Simulation summary

At the PBE level, monoclinic MoFe₂Sm₂Ge₄ (P2₁/c, #14) shows a volume of 17.8 Å³/atom.
At the PET-MAD-S 1.6+D3(BJ) (machine-learned potential) level, trigonal ordered BiTe₀.₅Se₀.₅ (P3m1, #156) shows a volume of 32.2 Å³/atom.
At the PET-OMAD-S (machine-learned potential) level, trigonal Ge₃C (P3m1, #156) shows a volume of 16.8 Å³/atom.
According to PBEsol, Ru2Ir5Co5 (P3m1) (-2.25% biaxial strain in the (0001) plane) has a volume of 12.2 Å³/atom.
According to PBEsol, monoclinic Al₇CuMo₂Ta (Cm, #8) has a volume of 14.9 Å³/atom.
In the lab, unstrained Ba2MgWO6 (Fm-3m) shows a volume of 13.32 Å³/atom (diffraction). According to optB88-vdW, double perovskite barium magnesium tungstate (Fm3̄m, #225) (-0.8% biaxial strain in the (001) plane) has a volume of 13.5 Å³/atom.
At the PBE level, rhombohedral ZnCd₅Se₆ (R3, #146) shows a volume of 28.6 Å³/atom.
According to PBEsol, rhombohedral Al₂CeCaO₆ (R32, #155) (at 2 GPa) has a volume of 10.2 Å³/atom.
In experiments on TaN (P6/mmm), the volume is 11.28 Å³/atom (diffraction). At the PBE level, delta-tantalum nitride shows a volume of 10.8 Å³/atom.
At the PBEsol level, Cu3PBi (P-6m2) shows a volume of 19.4 Å³/atom.
According to PET-OMat-S (machine-learned potential), orthorhombic HgSnSeTe (Pmm2, #25) (+3% uniaxial strain along [010]) has a volume of 30.6 Å³/atom.
According to PBE, MgZnO2 (Pmn21) has a volume of 12.3 Å³/atom.